According to HSE06, YPd5Si in P4/mmm has an average volume per atom of 16.3 Å³ per atom.
According to HSE06, WPd2 in Immm ((001)-plane biaxial strain: +1%) has an average volume per atom of 14.9 Å³ per atom.
At the LDA level, Mg2Zn2S3Te in P3m1 (at 2 GPa) shows an average volume per atom of 21.7 Å³ per atom.
According to PBEsol, zinc aluminate spinel (-1.5% [111] uniaxial strain) has an average volume per atom of 9.4 Å³ per atom. Experimentally, unstrained ZnAl2O4 (Fd-3m) has a volume of 9.44 Å³/atom (diffraction).
According to GFN1-xTB (tight binding), wurtzite AlAs in P63mc has an average volume per atom of 21.7 Å³ per atom. In the lab, AlAs (F-43m) shows a volume of 22.67 Å³/atom (diffraction).
At the r²SCAN+SOC level, Rb2PtS2 in Immm shows an average volume per atom of 26.4 Å³ per atom. As measured, it has a volume of 26.33 Å³/atom (diffraction).
At the r2SCAN level, AlO in Immm shows an average volume per atom of 12.5 Å³ per atom.
According to r2SCAN, LiO2Cl in Cmcm has an average volume per atom of 14.1 Å³ per atom. When LiO2Cl (P42/ncm) is measured, the volume is 14.35 Å³/atom (293 K, diffraction).